Relaxed structures from a DFT study of interstitial Ti in Sb2S3 (Pnma)

They can include metastable forms and reference structures, such as a clean host or a free molecule. Learned potentials proposed many of the starting structures, and made any amorphous part.

A periodic cell (S36Sb24Ti, charge +3, atomic moments summing to 0.8 μB), relaxed in r2SCAN+rVV10 with forces of up to 0.26 eV/Å left:
61
Lattice="0 0 -11.2231 0 -11.4668 0 -11.522 0 0" pbc="T T T"
Sb -7.739 -10.242 -11.069
Sb -9.614 -6.922 -10.452
Sb -5.801 -6.919 -10.477
Sb -1.939 -6.75 -10.441
S -1.884 -1.653 -10.257
S -9.58 -1.559 -10.159
S -5.763 -1.535 -10.185
S -9.647 -9.189 -9.45
S -5.788 -9.192 -9.477
S -2.035 -8.931 -9.222
Ti -1.858 -11.2 -8.886
Sb -11.401 -2.736 -8.852
Sb -7.652 -2.652 -8.877
Sb -3.886 -2.641 -8.888
S -7.706 -6.253 -8.711
S -3.907 -6.169 -8.699
S -0.012 -6.195 -8.687
S -3.702 -0.463 -7.591
S -0.084 -0.543 -7.538
S -7.64 -0.541 -7.412
Sb -7.703 -8.238 -7.163
Sb -11.51 -8.185 -7.094
Sb -3.903 -8.154 -7.109
S -9.628 -3.372 -6.696
S -5.651 -3.395 -6.689
S -1.888 -3.466 -6.581
S -1.939 -7.132 -5.861
S -9.569 -7.123 -5.846
S -5.861 -7.108 -5.83
Sb -5.802 -1.19 -5.61
Sb -9.436 -1.142 -5.634
Sb -1.86 -1.274 -5.438
Sb -11.443 -4.577 -4.888
Sb -3.777 -4.59 -4.902
Sb -7.611 -4.637 -4.797
S -3.909 -10.005 -4.583
S -0.056 -10.004 -4.608
S -7.748 -10.058 -4.502
S -7.632 -2.166 -4.025
S -11.497 -2.284 -3.882
S -3.803 -2.311 -3.871
Sb -9.678 -8.922 -3.317
Sb -5.805 -8.917 -3.301
Sb -1.982 -8.919 -3.338
S -1.872 -5.246 -3.152
S -9.501 -5.112 -3.118
S -5.777 -5.139 -3.112
S -5.785 -10.96 -1.751
S -1.958 -11.001 -1.846
S -9.703 -10.963 -1.741
Sb -1.877 -3.23 -1.705
Sb -9.541 -3.152 -1.417
Sb -5.732 -3.164 -1.447
S -7.733 -8.047 -0.968
S -3.824 -8.03 -0.964
S -0.111 -8.022 -0.943
S -11.466 -4.331 -0.365
S -7.632 -4.343 -0.262
S -3.797 -4.302 -0.341
Sb -0.047 -10.335 -0.177
Sb -3.949 -10.332 -0.14

A periodic cell (S36Sb24Ti, charge +2, atomic moments summing to 1.2 μB), relaxed in r2SCAN+rVV10 with forces of up to 0.11 eV/Å left:
61
Lattice="0 0 -11.2231 0 -11.4668 0 -11.522 0 0" pbc="T T T"
Sb -7.845 -10.309 -11.217
Sb -2.156 -6.963 -10.58
Sb -9.731 -6.954 -10.523
Sb -5.922 -6.914 -10.443
S -1.937 -1.41 -10.165
S -9.597 -1.387 -10.101
S -5.762 -1.467 -10.017
S -9.733 -9.229 -9.551
S -5.932 -9.187 -9.493
S -2.035 -9.216 -9.54
S -0.214 -6.344 -8.865
Sb -0.007 -2.436 -8.859
S -3.956 -6.339 -8.791
Sb -3.817 -2.571 -8.844
Sb -7.689 -2.549 -8.802
S -7.861 -6.266 -8.681
Sb -0.315 -8.486 -7.253
Sb -3.966 -8.415 -7.263
S -7.657 -0.505 -7.302
S -3.718 -0.547 -7.33
S -11.514 -0.423 -7.331
Sb -7.627 -8.28 -7.167
S -5.686 -3.385 -6.549
Sb -10.645 -5.986 -6.374
S -1.676 -3.451 -6.285
S -9.778 -3.286 -6.254
S -2.127 -7.256 -6.055
S -5.707 -7.209 -6.003
Sb -1.821 -1.04 -5.589
Sb -5.614 -1.126 -5.515
Sb -9.373 -0.905 -5.45
S -8.776 -7.059 -5.274
Sb -3.753 -4.476 -4.789
Sb -7.666 -4.359 -4.711
S -3.931 -10.025 -4.605
S -0.105 -9.843 -4.627
S -7.805 -10.059 -4.538
Ti -11.513 -3.882 -4.51
S -3.837 -2.222 -3.794
S -7.619 -2.047 -3.761
S -11.5 -1.888 -3.521
Sb -5.855 -8.971 -3.313
Sb -2.037 -8.841 -3.339
S -1.676 -5.03 -3.191
S -9.756 -4.926 -3.161
Sb -9.679 -8.904 -3.141
S -5.769 -5.158 -3.056
S -9.707 -11 -1.764
S -5.852 -10.992 -1.806
S -2.062 -10.899 -1.843
Sb -5.735 -3.182 -1.499
Sb -1.873 -3.112 -1.473
Sb -9.589 -3.052 -1.417
S -7.798 -8.071 -1.066
S -0.117 -8.061 -1.084
S -4.032 -8.034 -1.04
S -3.803 -4.289 -0.272
S -7.686 -4.26 -0.237
S -11.487 -4.21 -0.216
Sb -3.983 -10.344 -0.13
Sb -0.137 -10.316 -0.053

A periodic cell (S36Sb24Ti, charge -2), relaxed in r2SCAN+rVV10 with forces of up to 0.13 eV/Å left:
61
Lattice="0 0 -11.2231 0 -11.4668 0 -11.522 0 0" pbc="T T T"
Sb -2.121 -6.869 -10.63
Sb -9.819 -6.934 -10.428
Sb -5.97 -6.927 -10.398
S -1.926 -1.253 -10.401
S -6.008 -1.281 -10.303
S -9.587 -1.353 -10.206
S -2.106 -9.177 -9.724
S -9.76 -9.214 -9.532
S -5.939 -9.223 -9.537
Sb -7.721 -2.486 -9.077
Sb -3.446 -2.698 -9.011
S -0.324 -6.325 -8.911
Sb -0.462 -2.664 -8.893
S -3.959 -6.347 -8.83
S -7.824 -6.275 -8.646
S -3.616 -0.659 -7.35
S -0.108 -0.597 -7.38
Sb -3.9 -8.435 -7.258
S -7.627 -0.535 -7.299
Sb -7.657 -8.255 -6.996
Sb -0.308 -8.508 -6.905
S -5.593 -3.468 -6.506
Sb -10.509 -6.051 -6.367
S -9.75 -3.28 -6.21
S -1.646 -3.566 -6.1
S -5.639 -7.211 -6.043
S -2.197 -7.161 -6.016
Sb -5.579 -1.173 -5.625
Sb -1.783 -1.099 -5.58
Sb -9.375 -0.939 -5.487
S -8.61 -6.991 -5.084
Sb -3.815 -4.499 -4.707
Sb -7.674 -4.292 -4.651
S -3.966 -9.993 -4.607
S -0.2 -9.894 -4.641
S -7.807 -10.043 -4.54
Ti -11.432 -4.036 -4.433
S -7.614 -1.941 -3.758
S -3.854 -2.258 -3.692
S -11.451 -1.974 -3.46
Sb -2.109 -8.828 -3.346
Sb -5.9 -8.889 -3.232
Sb -9.597 -8.851 -3.082
S -1.647 -5.117 -3.111
S -5.801 -5.131 -2.957
S -9.66 -4.935 -3.042
S -5.899 -10.969 -1.864
S -2.029 -10.869 -1.878
S -9.724 -11.003 -1.811
Sb -1.842 -3.08 -1.619
Sb -5.761 -3.062 -1.404
Sb -9.578 -2.945 -1.315
S -7.831 -8.086 -1.189
S -4.089 -8.058 -1.166
S -0.084 -8.006 -1.09
S -3.78 -4.209 -0.268
S -7.681 -4.255 -0.175
S -11.502 -4.166 -0.235
Sb -7.796 -10.45 -0.055
Sb -3.931 -10.304 -0.117
Sb -0.107 -10.255 -0.028

A periodic cell (S72Sb48Ti, charge -2), relaxed in r2SCAN+rVV10:
121
Lattice="0 11.4668 -11.2231 0 -11.4668 -11.2231 -11.522 0 -11.2231" pbc="T T T"
S -11.404 -0.511 -29.856
Sb -9.418 -1.204 -28.11
Sb -11.411 -4.532 -27.29
S -7.681 1.276 -27.049
S -7.591 -2.305 -26.351
S -11.466 -2.246 -26.347
Sb -9.488 2.484 -25.7
S -9.584 -5.169 -25.528
S -5.774 0.299 -24.369
S -9.686 0.355 -24.357
Sb -5.711 -3.244 -24.004
Sb -9.546 -3.092 -23.838
S -7.722 3.273 -23.759
S -11.5 -8.023 -23.42
S -11.375 7.225 -22.663
S -7.547 7.186 -22.728
S -7.723 -4.334 -22.647
Sb -7.764 0.978 -22.626
Sb -3.853 1.045 -22.563
Sb -9.657 4.492 -21.822
Sb -5.839 4.451 -21.8
Sb -9.739 -6.93 -21.587
S -9.383 -1.372 -21.596
S -1.878 -1.498 -21.378
S -5.766 -1.492 -21.331
S -9.536 10.022 -21.34
S -9.6 2.201 -20.902
S -5.862 2.178 -20.873
S -2.099 2.228 -20.901
S -9.684 -9.194 -20.625
Sb -7.547 8.883 -20.276
Sb -7.743 -2.557 -20.232
S -11.456 5.142 -20.054
S -7.72 5.139 -20.073
S -4.001 5.122 -20.083
Sb -11.47 8.886 -20.065
Sb -3.814 -2.565 -20.042
S -7.667 -6.288 -19.834
S -3.772 -0.473 -18.656
S -7.732 -0.502 -18.596
S -7.469 10.845 -18.595
Sb -7.743 3.168 -18.478
Sb -4.05 3.128 -18.445
Sb -11.458 3.168 -18.43
Sb -7.423 -8.29 -18.269
Sb -0.359 2.997 -18.17
S -1.852 -3.392 -17.901
S -5.713 -3.359 -17.831
S -9.518 7.987 -17.84
S -5.54 7.864 -17.714
Sb -10.456 -6.097 -17.595
S -9.789 -3.3 -17.438
S -5.436 -7.236 -17.195
S -9.592 4.337 -17.219
S -5.89 4.318 -17.236
S -2.262 4.317 -17.225
Sb -5.631 -1.085 -16.872
Sb -1.771 -1.146 -16.878
Sb -9.431 -0.958 -16.759
Sb -5.634 10.154 -16.832
S -8.538 -7.093 -16.392
Sb -3.872 -4.508 -16.044
Sb -7.61 6.848 -16.003
S -3.696 -10.091 -15.856
Sb -7.633 -4.299 -15.929
S -0.161 1.542 -15.928
Sb -3.688 6.883 -15.911
S -11.475 1.521 -15.793
S -7.723 1.534 -15.806
S -3.972 1.5 -15.814
Ti -11.414 -4.097 -15.633
S -3.786 -2.201 -15.144
S -7.61 -1.972 -14.998
S -3.814 9.086 -14.817
S -11.4 -2.05 -14.635
Sb -2.01 2.611 -14.555
Sb -5.719 -9.092 -14.509
Sb -1.927 -8.939 -14.518
Sb -9.614 2.599 -14.457
Sb -5.834 2.612 -14.503
S -1.894 -5.197 -14.353
S -5.704 -5.094 -14.302
S -9.592 -5.024 -14.298
S -1.583 6.276 -14.282
S -5.818 6.171 -14.213
S -1.984 0.554 -13.139
S -1.859 -10.966 -13.021
S -9.586 0.581 -12.961
S -5.835 0.605 -13
Sb -1.867 -3.148 -12.909
Sb -9.537 -3.059 -12.694
Sb -1.823 8.294 -12.73
Sb -5.697 -2.987 -12.586
S -3.988 -8.208 -12.439
S -0.013 3.405 -12.394
S -3.879 3.483 -12.261
S -7.714 3.511 -12.148
S -3.737 -4.24 -11.546
S -0.02 -4.239 -11.547
S -3.816 7.151 -11.517
Sb -0.053 1.144 -11.38
Sb -3.88 1.211 -11.283
Sb -0.029 -10.281 -11.157
Sb -7.721 1.205 -11.191
Sb -2.067 -6.935 -10.607
Sb -1.966 4.569 -10.569
S -5.897 -1.363 -10.365
S -1.88 -1.275 -10.417
Sb -5.852 4.578 -10.408
S -1.866 2.284 -9.637
S -5.702 2.283 -9.48
Sb -3.344 -2.721 -8.993
Sb -0.389 -2.64 -8.957
S -0.341 -6.326 -8.888
S -3.729 5.164 -8.758
S -0.11 -0.599 -7.36
S -3.599 -0.732 -7.339
Sb -3.63 3.12 -7.245
S -1.64 -3.625 -6.069
S -1.791 4.315 -5.988
Sb -1.81 -1.149 -5.577

A periodic cell (S36Sb24Ti, charge -1, atomic moments summing to 0.8 μB), relaxed in r2SCAN+rVV10 with forces of up to 0.23 eV/Å left:
61
Lattice="0 0 -11.2231 0 -11.4668 0 -11.522 0 0" pbc="T T T"
Sb -2.147 -6.924 -10.655
Sb -9.788 -6.956 -10.465
Sb -5.953 -6.928 -10.416
S -9.612 -1.408 -10.054
S -1.914 -1.4 -10.13
S -5.781 -1.471 -10.03
S -2.109 -9.219 -9.732
S -9.754 -9.229 -9.533
S -5.891 -9.229 -9.544
S -0.343 -6.367 -8.931
S -3.933 -6.338 -8.828
Sb -11.521 -2.472 -8.813
Sb -3.832 -2.519 -8.806
S -7.797 -6.303 -8.675
Sb -7.689 -2.525 -8.736
S -7.671 -0.465 -7.306
S -3.737 -0.51 -7.326
S -0.005 -0.461 -7.286
Sb -3.883 -8.381 -7.247
Sb -0.309 -8.379 -7.065
Sb -7.616 -8.282 -7.002
S -5.691 -3.339 -6.615
Sb -10.432 -5.994 -6.483
S -1.755 -3.443 -6.337
S -9.669 -3.196 -6.32
S -5.641 -7.191 -6.023
S -2.177 -7.139 -5.978
Sb -5.676 -1.113 -5.557
Sb -1.825 -1.097 -5.5
Sb -9.514 -0.897 -5.455
S -8.663 -7.061 -5.113
Sb -3.743 -4.504 -4.755
Sb -7.672 -4.332 -4.697
S -3.946 -9.993 -4.583
S -0.113 -9.817 -4.63
Ti -11.492 -4.044 -4.612
S -7.77 -10.081 -4.547
S -3.858 -2.235 -3.788
S -7.617 -2.027 -3.733
S -11.484 -1.896 -3.651
Sb -2.078 -8.833 -3.298
Sb -9.654 -8.922 -3.156
Sb -5.875 -8.936 -3.249
S -1.749 -5.06 -3.167
S -9.676 -4.96 -3.131
S -5.757 -5.174 -3.009
S -2.022 -10.915 -1.87
S -9.697 -11.032 -1.78
S -5.922 -10.994 -1.832
Sb -5.75 -3.176 -1.503
Sb -9.576 -3.083 -1.472
Sb -1.878 -3.124 -1.517
S -4.071 -8.118 -1.163
S -7.817 -8.079 -1.06
S -0.081 -8.061 -1.096
S -11.487 -4.218 -0.259
S -3.795 -4.24 -0.267
S -7.683 -4.256 -0.236
Sb -3.97 -10.353 -0.102
Sb -7.844 -10.335 -0.031
Sb -0.149 -10.317 -0.046

A periodic cell (S72Sb48Ti, charge -1, atomic moments summing to 0.8 μB), relaxed in r2SCAN+rVV10:
121
Lattice="0 11.4668 -11.2231 0 -11.4668 -11.2231 -11.522 0 -11.2231" pbc="T T T"
S -11.497 -0.521 -29.865
Sb -9.508 -1.186 -28.087
Sb -11.501 -4.537 -27.311
S -7.742 1.239 -27.039
S -11.502 -2.283 -26.323
S -7.667 -2.307 -26.332
Sb -9.593 2.395 -25.719
S -9.604 -5.231 -25.567
S -5.848 0.347 -24.351
S -9.738 0.306 -24.304
Sb -5.759 -3.256 -24.029
Sb -9.593 -3.234 -24.025
S -7.776 3.276 -23.672
S -11.464 7.223 -22.777
S -7.666 7.244 -22.781
S -7.694 -4.317 -22.726
Sb -7.732 1.043 -22.58
Sb -3.888 1.054 -22.584
Sb -9.689 4.499 -21.818
Sb -5.884 4.481 -21.834
Sb -9.741 -6.931 -21.628
S -5.812 -1.482 -21.363
S -1.908 -1.463 -21.448
S -9.637 -1.426 -21.356
S -9.562 10.031 -21.355
S -5.883 2.19 -20.913
S -2.139 2.228 -20.924
S -9.632 2.235 -20.847
S -9.7 -9.185 -20.643
Sb -11.518 8.922 -20.151
Sb -11.513 -2.461 -20.051
Sb -7.709 -2.505 -20.058
Sb -3.848 -2.516 -20.071
S -4.042 5.113 -20.092
S -11.495 5.19 -20.052
S -7.73 5.161 -20.084
Sb -7.645 8.888 -20.102
S -3.767 -6.271 -19.973
S -7.668 -6.274 -19.832
S -3.774 -0.455 -18.656
S -7.69 -0.452 -18.588
S -7.633 10.922 -18.616
Sb -11.489 3.212 -18.457
Sb -7.762 3.21 -18.459
Sb -4.089 3.147 -18.431
Sb -0.38 3.071 -18.301
Sb -7.447 -8.272 -18.242
S -1.909 -3.407 -17.869
S -5.715 -3.321 -17.892
S -9.577 8.018 -17.875
S -5.712 8.006 -17.836
Sb -10.426 -6.1 -17.694
S -9.71 -3.206 -17.608
S -5.475 -7.207 -17.169
S -1.836 -7.131 -17.202
S -2.28 4.312 -17.236
S -9.607 4.366 -17.225
S -5.904 4.352 -17.213
Sb -1.843 -1.122 -16.901
Sb -5.68 10.282 -16.871
Sb -5.714 -1.078 -16.848
Sb -9.571 -0.901 -16.726
S -8.606 -7.143 -16.357
Sb -3.852 -4.489 -16.088
Sb -7.614 6.897 -16.081
Sb -3.661 6.945 -16.071
Sb -7.711 -4.344 -15.966
Ti -11.451 -4.155 -15.932
S -0.148 1.533 -15.94
S -3.783 -10.052 -15.822
S -7.72 1.544 -15.797
S -3.974 1.482 -15.797
S -11.494 1.571 -15.806
S -3.838 -2.236 -15.1
S -11.474 -1.956 -14.971
S -7.626 -2.025 -15.014
S -3.822 9.189 -15.036
Sb -5.801 -9.051 -14.522
Sb -1.963 -8.898 -14.531
Sb -9.622 2.612 -14.46
Sb -5.823 2.581 -14.479
Sb -2.009 2.563 -14.529
S -1.68 6.328 -14.463
S -1.934 -5.186 -14.351
S -9.673 -4.947 -14.384
S -5.775 -5.147 -14.32
S -5.751 6.227 -14.337
S -1.884 -10.941 -13.055
S -1.992 0.507 -13.097
S -9.606 0.587 -12.97
S -5.851 0.579 -12.964
Sb -1.896 -3.173 -12.821
Sb -5.733 -3.121 -12.797
Sb -1.871 8.305 -12.811
Sb -9.572 -3.028 -12.745
S -4.018 -8.195 -12.469
S -0.046 3.374 -12.356
S -3.885 3.451 -12.251
S -0.002 -8.009 -12.213
S -7.752 3.502 -12.125
S -3.825 -4.252 -11.55
S -3.79 7.152 -11.593
S -0.011 -4.286 -11.547
Sb -0.063 1.1 -11.358
Sb -0.08 -10.284 -11.201
Sb -7.784 1.226 -11.173
Sb -3.911 1.199 -11.243
Sb -2.131 -6.935 -10.627
Sb -1.976 4.547 -10.571
Sb -5.838 4.607 -10.359
S -1.892 -1.413 -10.162
S -5.706 -1.457 -10.146
S -1.901 2.293 -9.579
S -5.723 2.295 -9.469
S -0.393 -6.355 -8.902
Sb -3.8 -2.537 -8.916
S -3.792 -0.562 -7.358
S -0.026 -0.435 -7.317
Sb -3.674 3.148 -7.242
S -1.721 -3.429 -6.359
Sb -1.837 -1.079 -5.458

A periodic cell (S36Sb24Ti, charge +1, atomic moments summing to 0.5 μB), relaxed in r2SCAN+rVV10 with forces of up to 0.13 eV/Å left:
61
Lattice="0 0 -11.2231 0 -11.4668 0 -11.522 0 0" pbc="T T T"
Sb -2.104 -6.922 -10.624
Sb -9.751 -6.949 -10.478
Sb -5.92 -6.922 -10.456
S -1.922 -1.406 -10.161
S -9.599 -1.408 -10.078
S -5.765 -1.46 -10.022
S -2.08 -9.196 -9.668
S -9.747 -9.229 -9.537
S -5.941 -9.185 -9.496
S -0.251 -6.365 -8.865
Sb -0.012 -2.471 -8.85
S -3.938 -6.322 -8.827
Sb -7.679 -2.564 -8.809
Sb -3.818 -2.553 -8.843
S -7.875 -6.26 -8.658
Sb -0.303 -8.484 -7.253
Sb -3.931 -8.39 -7.307
S -11.518 -0.459 -7.331
S -7.658 -0.517 -7.31
S -3.712 -0.534 -7.336
Sb -7.633 -8.252 -7.1
S -5.659 -3.376 -6.566
S -1.681 -3.458 -6.293
S -9.766 -3.275 -6.277
Sb -10.7 -6.188 -6.097
S -5.664 -7.199 -6.027
S -2.133 -7.234 -6.041
Sb -1.82 -1.051 -5.58
Sb -5.631 -1.117 -5.528
Sb -9.406 -0.923 -5.479
S -8.644 -7.021 -5.145
Sb -3.749 -4.478 -4.787
Sb -7.672 -4.313 -4.727
S -7.799 -10.083 -4.554
S -3.942 -10.017 -4.604
S -0.126 -9.863 -4.625
Ti -11.487 -3.903 -4.539
S -3.839 -2.224 -3.79
S -7.615 -2.001 -3.759
S -11.501 -1.892 -3.553
Sb -2.054 -8.838 -3.353
Sb -5.865 -8.965 -3.29
S -1.672 -5.019 -3.186
Sb -9.671 -8.948 -3.145
S -5.773 -5.157 -3.061
S -9.721 -4.894 -3.14
S -9.704 -11.028 -1.76
S -5.887 -10.994 -1.819
S -2.068 -10.893 -1.849
Sb -5.737 -3.172 -1.525
Sb -1.871 -3.1 -1.491
Sb -9.576 -3.033 -1.407
S -7.82 -8.079 -1.065
S -0.095 -8.062 -1.107
S -4.09 -8.045 -1.09
S -3.806 -4.256 -0.286
S -11.484 -4.204 -0.226
S -7.682 -4.247 -0.233
Sb -3.985 -10.33 -0.132
Sb -0.158 -10.305 -0.051
Sb -7.846 -10.318 -0.011

A periodic cell (S72Sb48Ti, charge +1, atomic moments summing to 0.5 μB), relaxed in r2SCAN+rVV10:
121
Lattice="0 11.4668 -11.2231 0 -11.4668 -11.2231 -11.522 0 -11.2231" pbc="T T T"
S -11.48 -0.508 -29.864
Sb -9.518 -1.164 -28.096
Sb -11.512 -4.529 -27.301
S -7.705 1.291 -27.02
S -11.504 -2.26 -26.333
S -7.66 -2.288 -26.334
Sb -9.601 2.404 -25.673
S -9.605 -5.205 -25.558
S -9.721 0.348 -24.283
S -5.801 0.409 -24.325
Sb -9.603 -3.216 -24.009
Sb -5.765 -3.22 -24.023
S -7.777 3.316 -23.668
S -7.659 7.247 -22.768
S -7.706 -4.291 -22.712
S -11.475 7.263 -22.725
Sb -3.92 1.096 -22.581
Sb -7.749 1.101 -22.547
Sb -9.678 4.537 -21.795
Sb -5.861 4.53 -21.804
Sb -9.679 -6.914 -21.632
S -1.917 -1.462 -21.413
S -9.641 -1.395 -21.381
S -5.837 -1.449 -21.34
S -9.549 10.018 -21.349
S -5.904 2.245 -20.873
S -9.642 2.256 -20.847
S -2.093 2.268 -20.849
S -9.692 -9.18 -20.66
Sb -7.724 -2.508 -20.106
Sb -3.857 -2.524 -20.059
S -4.015 5.147 -20.073
S -7.752 5.201 -20.053
Sb -11.518 8.906 -20.124
Sb -7.631 8.886 -20.065
S -3.769 -6.247 -19.966
S -11.503 5.214 -20.025
S -7.781 -6.24 -19.845
S -3.778 -0.454 -18.652
S -7.711 -0.45 -18.588
S -7.618 10.929 -18.603
Sb -0.356 2.984 -18.476
Sb -4.106 3.147 -18.492
Sb -7.78 3.239 -18.452
Sb -7.506 -8.254 -18.357
Sb -11.508 3.237 -18.418
S -1.912 -3.4 -17.874
S -5.741 -3.322 -17.865
S -9.568 8.035 -17.867
S -5.692 8.001 -17.805
S -9.79 -3.261 -17.521
S -2.223 4.213 -17.278
S -5.551 -7.201 -17.213
S -1.866 -7.115 -17.185
Sb -10.724 -6.258 -17.228
S -5.897 4.344 -17.205
S -9.626 4.385 -17.189
Sb -1.822 -1.122 -16.886
Sb -5.649 -1.066 -16.834
Sb -9.46 -0.91 -16.764
Sb -5.713 10.265 -16.793
S -8.597 -7.048 -16.402
Sb -3.857 -4.491 -16.097
Sb -7.626 6.904 -16.085
Sb -7.712 -4.274 -15.963
Sb -3.708 6.955 -16.009
S -0.157 1.496 -15.896
S -3.78 -10.036 -15.845
Ti -11.486 -3.894 -15.767
S -7.752 1.537 -15.809
S -3.976 1.467 -15.818
S -11.512 1.572 -15.79
S -3.838 -2.221 -15.12
S -7.624 -1.959 -15.001
S -3.843 9.206 -15.014
S -11.499 -1.898 -14.768
Sb -5.793 -9.019 -14.564
Sb -2.001 2.574 -14.587
Sb -1.963 -8.871 -14.527
Sb -9.639 2.642 -14.48
Sb -5.826 2.572 -14.51
S -9.725 -4.878 -14.377
S -1.656 6.428 -14.421
S -1.938 -5.169 -14.345
S -5.777 -5.125 -14.321
S -5.753 6.243 -14.317
S -2.046 0.558 -13.062
S -1.938 -10.92 -13.04
S -9.607 0.608 -12.971
S -5.839 0.58 -12.97
Sb -1.892 -3.153 -12.817
Sb -5.733 -3.118 -12.781
Sb -9.577 -2.978 -12.657
Sb -1.9 8.366 -12.72
S -3.978 -8.11 -12.377
S -0.041 3.403 -12.363
S -0.036 -8.013 -12.236
S -3.94 3.509 -12.202
S -7.725 3.503 -12.127
S -3.83 7.176 -11.554
S -0.018 -4.271 -11.529
S -3.817 -4.244 -11.535
Sb -3.886 1.218 -11.268
Sb -0.073 1.163 -11.313
Sb -0.073 -10.276 -11.23
Sb -7.77 1.221 -11.184
Sb -2.052 -6.93 -10.612
Sb -1.966 4.589 -10.524
Sb -5.795 4.587 -10.432
S -1.898 -1.401 -10.195
S -5.678 -1.446 -10.108
S -1.899 2.316 -9.575
S -5.781 2.34 -9.408
Sb -3.782 -2.57 -8.96
Sb 0 -2.442 -8.884
S -0.26 -6.351 -8.809
S -3.761 -0.576 -7.355
S -0.032 -0.427 -7.359
Sb -3.709 3.161 -7.243
S -1.678 -3.474 -6.303
Sb -1.891 -1.066 -5.622

A periodic cell (S36Sb24Ti, atomic moments summing to 1.3 μB), relaxed in r2SCAN+rVV10 with forces of up to 0.22 eV/Å left:
61
Lattice="0 0 -11.2231 0 -11.4668 0 -11.522 0 0" pbc="T T T"
Sb -2.083 -6.908 -10.63
Sb -9.747 -6.93 -10.48
Sb -5.901 -6.919 -10.482
S -1.925 -1.366 -10.133
S -5.781 -1.461 -10.045
S -9.617 -1.374 -10.031
S -2.077 -9.193 -9.691
S -9.743 -9.225 -9.556
S -5.939 -9.18 -9.511
S -0.23 -6.382 -8.858
S -3.929 -6.329 -8.838
Sb -7.687 -2.537 -8.787
Sb -3.83 -2.497 -8.802
Sb -0.031 -2.44 -8.817
S -7.874 -6.264 -8.667
Sb -0.3 -8.544 -7.284
Sb -3.932 -8.415 -7.339
S -7.668 -0.511 -7.287
S -3.756 -0.5 -7.324
S -0.003 -0.459 -7.262
Sb -7.63 -8.259 -7.118
S -5.665 -3.363 -6.583
S -1.723 -3.38 -6.294
S -9.739 -3.295 -6.317
S -2.125 -7.264 -6.075
S -5.657 -7.208 -6.056
Sb -10.741 -6.281 -6.023
Sb -5.659 -1.102 -5.581
Sb -9.488 -0.983 -5.422
Sb -1.808 -1.008 -5.431
S -8.618 -7.029 -5.158
Sb -3.7 -4.461 -4.8
Sb -7.677 -4.324 -4.687
S -3.953 -9.999 -4.602
S -0.122 -9.86 -4.623
Ti -11.47 -4.032 -4.62
S -7.784 -10.087 -4.539
S -3.841 -2.23 -3.77
S -7.631 -2.017 -3.73
S -11.517 -1.879 -3.637
Sb -2.057 -8.821 -3.37
Sb -5.873 -8.941 -3.303
S -1.7 -5.062 -3.162
Sb -9.65 -8.936 -3.148
S -9.678 -4.911 -3.091
S -5.765 -5.167 -3.045
S -2.069 -10.882 -1.866
S -9.7 -11.023 -1.772
S -5.881 -10.977 -1.83
Sb -5.725 -3.184 -1.517
Sb -1.861 -3.113 -1.534
Sb -9.559 -3.027 -1.434
S -7.817 -8.079 -1.072
S -0.092 -8.059 -1.117
S -4.079 -8.04 -1.082
S -3.788 -4.25 -0.283
S -11.478 -4.184 -0.232
S -7.684 -4.23 -0.223
Sb -3.98 -10.339 -0.139
Sb -0.154 -10.307 -0.065
Sb -7.842 -10.325 -0.025

A periodic cell (S36Sb24Ti, charge -2, atomic moments summing to 1 μB), relaxed in r2SCAN+rVV10:
61
Lattice="0 0 -11.2231 0 -11.4668 0 -11.522 0 0" pbc="T T T"
Sb -5.66 -6.902 -10.453
Sb -1.841 -6.809 -10.542
S -1.969 -1.226 -10.397
Sb -9.647 -6.818 -10.315
S -5.975 -1.27 -10.289
S -9.565 -1.325 -10.246
S -1.96 -9.115 -9.663
S -9.674 -9.189 -9.595
S -5.891 -9.14 -9.505
Sb -3.521 -2.671 -9.059
Sb -7.7 -2.486 -9.095
Sb -0.527 -2.775 -8.998
S -3.813 -6.286 -8.791
S -0.069 -6.202 -8.791
S -7.864 -6.188 -8.587
S -0.144 -0.696 -7.379
S -3.669 -0.635 -7.392
S -7.713 -0.539 -7.324
Sb -3.814 -8.374 -7.182
Sb -7.698 -8.236 -7.102
Sb -11.461 -9.157 -6.967
S -5.632 -3.464 -6.558
S -9.85 -3.432 -6.241
S -5.694 -7.217 -6.071
S -1.724 -3.59 -6.116
Sb -11.164 -6.574 -5.817
S -2.368 -7.02 -5.74
Sb -5.656 -1.198 -5.645
Sb -1.885 -1.106 -5.613
Sb -9.44 -1.085 -5.528
S -8.727 -6.95 -5.234
S -3.912 -10.011 -4.673
Sb -3.816 -4.489 -4.725
Sb -7.744 -4.378 -4.669
S -7.738 -10.024 -4.552
S -0.247 -10.024 -4.625
Ti -11.462 -4.006 -4.446
S -7.655 -1.967 -3.823
S -3.93 -2.221 -3.673
Sb -2.098 -8.739 -3.488
S -0.013 -1.964 -3.48
Sb -5.854 -8.903 -3.299
Sb -9.487 -8.824 -3.056
S -1.724 -5.054 -3.083
S -9.714 -4.899 -3.06
S -5.891 -5.162 -2.939
S -2.047 -10.815 -1.879
S -9.655 -10.986 -1.811
S -5.77 -10.938 -1.847
Sb -1.924 -2.994 -1.659
Sb -5.805 -3.091 -1.474
S -7.758 -8.089 -1.287
Sb -9.589 -2.847 -1.243
S -0.039 -7.959 -1.136
S -4.011 -7.926 -1.036
S -3.837 -4.191 -0.297
S -0.042 -4.103 -0.275
S -7.754 -4.229 -0.167
Sb -7.737 -10.404 -0.054
Sb -3.843 -10.25 -0.118
Sb -0.096 -10.192 -0.094
